Computed values

[r2SCAN+U+rVV10] Na6VBr8 in Fm-3m, No. 225: average volume per atom = 26.6 Å³ per atom
[r2SCAN] FrCeV2O7 in R3m, No. 160: average volume per atom = 21.5 Å³ per atom
[PBEsol] Ti2MoZn in Fm-3m, No. 225: average volume per atom = 15.1 Å³ per atom
[r2SCAN] ThIn in P4/mmm, No. 123: average volume per atom = 29.1 Å³ per atom; vs measured: ThIn (Pbcm): volume 29.22 Å³/atom (diffraction)
[r2SCAN] ScCoSi2 in Cmcm, No. 63: average volume per atom = 14.8 Å³ per atom
[r2SCAN] La3HfAs5 in P63/mcm: average volume per atom = 24.1 Å³ per atom
[r2SCAN+U] MnCrO5 in C2/c, No. 15: average volume per atom = 12.5 Å³ per atom
[r2SCAN] La9Ni2Te8 in P-3m1, No. 164, spin-unpolarized: average volume per atom = 31.9 Å³ per atom
[r2SCAN] CsAu2F7 in C2/c, No. 15: average volume per atom = 18.4 Å³ per atom
[r2SCAN] Zr2Os3Al in P63/mmc, No. 194: average volume per atom = 16.7 Å³ per atom
[r2SCAN+rVV10] Mn2CrHf2N5 in P1, No. 1: average volume per atom = 10.8 Å³ per atom
[r2SCAN] Mn5RhPd2 in R-3m, No. 166: average volume per atom = 14.7 Å³ per atom
[r2SCAN] ZrPdGe in Pnma, No. 62: average volume per atom = 17.1 Å³ per atom
[PBE] K2CoPdF6 in P21/m, No. 11: average volume per atom = 15.0 Å³ per atom
[r2SCAN+rVV10] Li2GeC3Br4 in P-3m1, No. 164: average volume per atom = 21.8 Å³ per atom
[r2SCAN] Li2CdGe in R-3m, No. 166: average volume per atom = 16.8 Å³ per atom
[r2SCAN+U] Mg2CoMn3O6 in C2/m: average volume per atom = 10.2 Å³ per atom
[r2SCAN+rVV10] LuOF in P42/mmc, No. 131: average volume per atom = 12.2 Å³ per atom
[r2SCAN+U] Sr4MnO5 in C2/m: average volume per atom = 16.9 Å³ per atom
[r2SCAN] CaCrF5 in C2/c: average volume per atom = 14.1 Å³ per atom; vs measured: volume 14.11 Å³/atom (diffraction)
[r2SCAN] Ca2LaTl in P4/mmm: average volume per atom = 33.1 Å³ per atom
[r2SCAN] Hf3NiSi3 in C2/m, No. 12: average volume per atom = 15.9 Å³ per atom
[PBE] Li2ZrS3 in P21/m, No. 11: average volume per atom = 18.2 Å³ per atom
[r2SCAN] Li2TiGe2O7 in C2/c: average volume per atom = 10.6 Å³ per atom